DFT results

| Compound | Symmetry | System | experimental value | Theory | Remark | Result |
|---|---|---|---|---|---|---|
| tetragonal Sc4CoCu3 | P4/mmm | biaxially strained by -3.6% in the (001) plane | - | r²SCAN | doubtful | largest single-site spin moment (m_max) 1.174 μB; E(ε) − E(0) 18.11 meV atom⁻¹ |
| orthorhombic MnGeO2 | Cmc2_1 | biaxially strained by +2% in the (010) plane | - | rev-vdW-DF2 | - | largest single-site spin moment (m_max) 4.136 μB; E(ε) − E(0) 3.093 meV atom⁻¹; mean biaxial stress (tension positive) 1.985 GPa |
| Cr4SnS8 | F-43m | spins up-up-down-down | - | r2SCAN-L | - | largest single-site spin moment (m_max) 2.753 μB; relative energy (ferromagnetic start = 0) 9.550 meV per Cr atom |
| orthorhombic CrAsSe | Pca2_1 | up-up-down-down magnetic structure | - | HLE17 | - | largest single-site spin moment (m_max) 3.456 μB |
| SrMg2NiF8 | P2/m | spins up-up-down | - | M05 | - | largest single-site spin moment (m_max) 1.775 μB |
| cubic TiCo | Pm-3m | ε_[111] = -3.6%, uniaxial | - | BEEF-vdW | doubtful | largest single-site spin moment (m_max) 0.942 μB |
| tetragonal Pu3Sn | P4mm | biaxially strained by +1.5% in the (100) plane, cell otherwise fixed | - | PBEsol | doubtful: the result may have an error that comes from the set-up or the analysis | largest single-site spin moment (m_max) 5.083 μB |
| RbMgCrI6 | P312 | - | - | r²SCAN | - | largest single-site spin moment (m_max) 3.201 μB |
| trigonal PbMoF6 | P312 | ε_[0001] = +1.5%, uniaxial | - | PBEsol | - | largest single-site spin moment (m_max) 1.647 μB; E(ε) − E(0) 0.377 meV atom⁻¹; uniaxial stress σ (positive in tension) 0.418 GPa |
| monoclinic BaCuNiF6 | C2 | - | - | PBEsol+U | - | largest single-site spin moment (m_max) 1.774 μB |
| monoclinic ZrVS3Se | Pm | ε_[010] = +0.75%, uniaxial | - | HSE06 | - | largest single-site spin moment (m_max) 1.175 μB |
| monoclinic HfZrMoO6 | Cm | - | - | LDA | - | largest single-site spin moment (m_max) 1.538 μB |
| NaCrS2 | P-3m1 | on the lattice of NaRhS2 | unstrained NaCrS2 (R-3m): ordered moment 2.48 μB (for Cr, powder neutron diffraction) | revTPSS | - | largest single-site spin moment (m_max) 2.968 μB |
| tetragonal Cs2RbFeF6 | I4/m | ferromagnetic order | - | PBEsol | - | largest single-site spin moment (m_max) 3.910 μB |
| rhombohedral C6H18Cr2N12 | R-3 | ε_[1-100] = -1.6%, uniaxial | - | HSE06 | - | largest single-site spin moment (m_max) 2.731 μB |
| MnHgF2 | C2/m | - | - | MGGAC | - | largest single-site spin moment (m_max) 4.641 μB |
| trigonal RbCuScF6 | P312 | same cell size and shape as RbCuAlF6 | - | HSE06 | - | largest single-site spin moment (m_max) 0.779 μB |
| trigonal VHf3S7Se | P3m1 | - | - | HSE06 | - | largest single-site spin moment (m_max) 1.228 μB |
| rhombohedral MoSbF6 | R-3 | - | - | r²SCAN | - | largest single-site spin moment (m_max) 2.592 μB |
| rhombohedral KFeF6 | R-3 | - | - | vdW-DF-cx | - | largest single-site spin moment (m_max) 2.280 μB |
| monoclinic MnIrO4 | P2/m | biaxially strained by -1% in the (100) plane | - | HSE06 | doubtful | largest single-site spin moment (m_max) 3.139 μB |
| Sc5MnPd4 | P4/mmm | spins ferromagnetic | - | r²SCAN | doubtful | largest single-site spin moment (m_max) 3.881 μB |
| Cs2MnF6 | P-3m1 | - | - | LDA | - | largest single-site spin moment (m_max) 2.632 μB |
| monoclinic CuWO3F2 | P2_1/m | - | - | r²SCAN | - | largest single-site spin moment (m_max) 0.742 μB |
| monoclinic Sr2YRuO6 | C2/m | - | Sr2YRuO6 (P21/c): ordered moment 1.96 μB (powder, for Ru, neutron diffraction) | TM | - | largest single-site spin moment (m_max) 1.994 μB; 50th-percentile optical transition energy 6.070 eV |
| SbFeO3 | R3c | - | - | GAM | not the ground state; doubtful | largest single-site spin moment (m_max) 3.990 μB |
| monoclinic BaVAs2O8 | C2/m | biaxially strained by +1% in the (001) plane | - | HSE06 | - | largest single-site spin moment (m_max) 0.985 μB |
| rhombohedral CrGaB2O6 | R-3 | ε_[0001] = +2.25%, uniaxial | - | WC | - | largest single-site spin moment (m_max) 2.691 μB; MCA energy (positive for easy-axis anisotropy) -0.010 meV atom⁻¹; uniaxial magnetocrystalline anisotropy constant K_u (positive for easy axis) -0.180 MJ/m³; M_orb for the most magnetic atomic species -0.036 μB; E(ε) − E(0) 2.645 meV atom⁻¹; uniaxial stress σ (positive in tension) 4.697 GPa |
| monoclinic MgVF6 | C2/m | biaxially strained by -2% in the (100) plane | - | HISS | - | largest single-site spin moment (m_max) 0.832 μB |
| trigonal ReMo2Se4Te2 | P3m1 | - | - | HSEsol | doubtful | largest single-site spin moment (m_max) 0.931 μB |
| trigonal Fe2S3 | P-31c | - | - | BLYP | doubtful: the result may owe much to the strain of another method's geometry | largest single-site spin moment (m_max) 0.882 μB |
| monoclinic NaCrHfTe4 | Cm | (010)-layered antiferromagnetic order | - | HISS | - | largest single-site spin moment (m_max) 3.519 μB |